Calculations on chalcopyrite NaPN2 [I-42d] with r2SCANh (remark: without LO-TO splitting) yield a highest phonon wavenumber at q = 0 (without LO–TO splitting) of 1132 cm⁻¹.
With r2SCANh, we obtain for Ba1 Te3 [P4̄2₁m] (remark: without LO-TO splitting) a highest phonon wavenumber at q = 0 (without LO–TO splitting) of 176 cm⁻¹.
Calculations on Ag3 B1 O3 [R3̄c] with r2SCAN (remark: without LO-TO splitting) yield a highest phonon wavenumber at q = 0 (without LO–TO splitting) of 1243 cm⁻¹.
With r2SCANh, we obtain for ordered Ba₀.₂₅Sr₀.₇₅ZrO₃ [P4/mmm] (remark: without LO-TO splitting) a highest phonon wavenumber at q = 0 (without LO–TO splitting) of 797 cm⁻¹.
Calculations on Ge1 Li2 O4 Zn1 [Pc] with r2SCAN+rVV10 (remark: without LO-TO splitting) yield a highest phonon wavenumber at q = 0 (without LO–TO splitting) of 754 cm⁻¹.
Calculations on Ga2 La4 O9 [P2₁/c] with HSE06 (remark: without LO-TO splitting) yield a highest phonon wavenumber at q = 0 (without LO–TO splitting) of 770 cm⁻¹.
Calculations on Ba1 O4 Y2 [Pnma] with HSE06 (remark: without LO-TO splitting) yield a highest phonon wavenumber at q = 0 (without LO–TO splitting) of 579 cm⁻¹.
Calculations on ordered Mg₀.₈Cd₀.₂S [I4̄m2] with r2SCAN (remark: without LO-TO splitting) yield a highest phonon wavenumber at q = 0 (without LO–TO splitting) of 409 cm⁻¹.
With r2SCAN+rVV10, we obtain for Ge1 K4 Se4 [Pnma] (remark: without LO-TO splitting) a highest phonon wavenumber at q = 0 (without LO–TO splitting) of 295 cm⁻¹.
With HSE06, we obtain for β-Zn₂P₂O₇ (remark: without LO-TO splitting) a highest phonon wavenumber at q = 0 (without LO–TO splitting) of 1136 cm⁻¹.
With r2SCAN, we obtain for O6 Sn3 W1 [R3] (remark: without LO-TO splitting) a highest phonon wavenumber at q = 0 (without LO–TO splitting) of 833 cm⁻¹.
Measurements on La2Hf2O7 (Fd-3m) find a highest zone-centre phonon of 755 cm⁻¹ (pyrochlore, powder, highest Raman-active mode, F2g, Raman spectroscopy). With LDA, we obtain for La₂Hf₂O₇ pyrochlore (remark: without LO-TO splitting) a highest phonon wavenumber at q = 0 (without LO–TO splitting) of 764 cm⁻¹.
Calculations on Rb2CuTaS4 [Fddd] with HSEsol (remark: without LO-TO splitting) yield a highest phonon wavenumber at q = 0 (without LO–TO splitting) of 449 cm⁻¹.
Calculations on Ba1 Cu1 S3 Y1 [Cmcm] with r2SCANh (remark: without LO-TO splitting) yield a highest phonon wavenumber at q = 0 (without LO–TO splitting) of 320 cm⁻¹.
With r2SCAN+U, we obtain for Gd2 O9 W2 [P2₁/c] (remark: without LO-TO splitting) a highest phonon wavenumber at q = 0 (without LO–TO splitting) of 906 cm⁻¹.
Calculations on N2 Te1 Th2 [I4/mmm] with r2SCANh (remark: without LO-TO splitting) yield a highest phonon wavenumber at q = 0 (without LO–TO splitting) of 545 cm⁻¹.
Measurements on La2O3 (P-3m1) find a highest zone-centre phonon of 408 cm⁻¹ (single crystal, Raman spectroscopy). Calculations on cubic La₂O₃ [Ia3̄] with HSE06 (remark: without LO-TO splitting) yield a highest phonon wavenumber at q = 0 (without LO–TO splitting) of 520 cm⁻¹.
With r2SCANh, we obtain for wurtzite-stannite Cu₂MgSiS₄ (remark: without LO-TO splitting) a highest phonon wavenumber at q = 0 (without LO–TO splitting) of 527 cm⁻¹.
Calculations on TiSnO4 [Cmmm] with r2SCAN (remark: without LO-TO splitting) yield a highest phonon wavenumber at q = 0 (without LO–TO splitting) of 784 cm⁻¹.
With r2SCAN, we obtain for N2 Sn1 Zn1 [P3m1] (remark: without LO-TO splitting) a highest phonon wavenumber at q = 0 (without LO–TO splitting) of 687 cm⁻¹.
Calculations on SrLaFeSnO6 [P21] with r2SCAN+U (remark: without LO-TO splitting) yield a highest phonon wavenumber at q = 0 (without LO–TO splitting) of 709 cm⁻¹.
Calculations on ordered Hg₀.₂₅Zn₀.₇₅Te [I4̄2m] with r2SCAN+rVV10 (remark: without LO-TO splitting) yield a highest phonon wavenumber at q = 0 (without LO–TO splitting) of 191 cm⁻¹.
With r2SCAN+rVV10, we obtain for In2GeS [I-42d] (remark: without LO-TO splitting) a highest phonon wavenumber at q = 0 (without LO–TO splitting) of 251 cm⁻¹.
With r2SCAN+U, we obtain for Nb1 O8 V3 [Cm] (remark: without LO-TO splitting) a highest phonon wavenumber at q = 0 (without LO–TO splitting) of 899 cm⁻¹.